Calculated properties

[DFT-r2SCAN] monoclinic Ca₂(O₂)Cl₃ [C2/m]: net moment = 0.00 μB per atom
[DFT-r2SCAN] orthorhombic Rh-Pd-Pt compound Rh₅PdPt₆ [Immm]: net moment = 0.51 μB per atom
[DFT-r2SCAN] orthorhombic Ti-V-Rh compound Ti₆VRh₅ [Cmmm]: net moment = 0.00 μB per atom
[DFT-r2SCAN] Rb2(PF6)F2 [C2/m]: net moment = 0.09 μB per atom
[DFT-r2SCAN] Y5Sn3Se [P63/mcm]: net moment = 0.03 μB per atom
[r²SCAN+rVV10] monoclinic CuCl₅ (copper chloride) [P2/m]: net moment = 0.15 μB per atom
[r²SCAN+rVV10] monoclinic K₃CeNp₂Te₆ (potassium cerium neptunium telluride) [C2/m]: net moment = 0.75 μB per atom
[r²SCAN+rVV10] Ti5S8 [Pm]: net moment = 0.00 μB per atom
[r²SCAN+U+rVV10] NaPbMnCl6 [C2]: net moment = 0.44 μB per atom
[r²SCAN+rVV10] monoclinic Ca₃Pa₂PuAs₆ (calcium protactinium plutonium arsenide) [C2/m]: net moment = 0.49 μB per atom
[DFT-r2SCAN] Fe3Co [Imma]: net moment = 2.45 μB per atom [lab value: Fe0.75Co0.25 (alloy, Im-3m): saturation moment per atom = 2.45 μB (magnetization)]
[r²SCAN+U+rVV10] tetragonal NaFeBr₄ (sodium iron bromide) [P4̄2c]: net moment = 0.00 μB per atom
[r²SCAN+rVV10] monoclinic Tl₃CrSb₂Se₆ [C2/m]: net moment = 0.25 μB per atom
[DFT-r2SCAN] cubic KNa₄Cu₃F₁₂ (potassium sodium copper fluoride) [Im3̄]: net moment = 0.10 μB per atom
[DFT-r2SCAN] monoclinic La-Sc-Co compound LaSc₂Co [C2/m]: net moment = 0.00 μB per atom
[r²SCAN+rVV10] trigonal TlMgPuCl₆ (thallium magnesium plutonium chloride) [P3̄1c]: net moment = 0.56 μB per atom